crystal	space group	case	theory	remark	result	lab value
AlRuLa$_{2}$O$_{6}$	Fm-3m, No. 225	-	PBE	doubtful: it includes the strain energy of another functional's geometry	enthalpy of formation -2.68 eV/atom	-
Pb$_{3}$S$_{2}$Te	Cmmm, No. 65	-	PBE	-	calculated E$_{gap}$ 0.00 eV	-
Ti$_{2}$SrBaO$_{6}$	Cm, No. 8	[100]–[010] shear strain: +1.5%	r2SCAN	-	electron band mass 0.71 mₑ	-
SiSe$_{2}$	Ibam, No. 72	uniaxially strained by -2.4% along [001]	PET-OMAD-S+D3(BJ) (machine-learned potential)	-	volume 24.3 Å³ per atom	unstrained SiSe2 (Ibam): volume = 28.25 Å³/atom (diffraction)
Ta3S4	P63/m	-	revPBE	doubtful	electronic density of states near the Fermi level (within about 0.4 eV) 0.354 states/eV per atom	-
LuGaO$_{3}$	R3, No. 146	in the GaScO$_{3}$ lattice	PBEsol	-	bulk modulus B$_{0}$ 208 GPa	-
Cr$_{3}$Zr$_{4}$N$_{7}$	C2/m, No. 12	-3% axial strain along [100] at fixed cross-section	MACE-MPA-0 (machine-learned potential)	-	strain energy per atom 14.35 meV atom⁻¹; σ$_{uniaxial}$ (tensile > 0) -15.20 GPa	-
TiZrSiGe	Pmmm, No. 47	-	SCAN	doubtful: it includes the strain energy of another functional's geometry	enthalpy of formation -0.56 eV/atom	-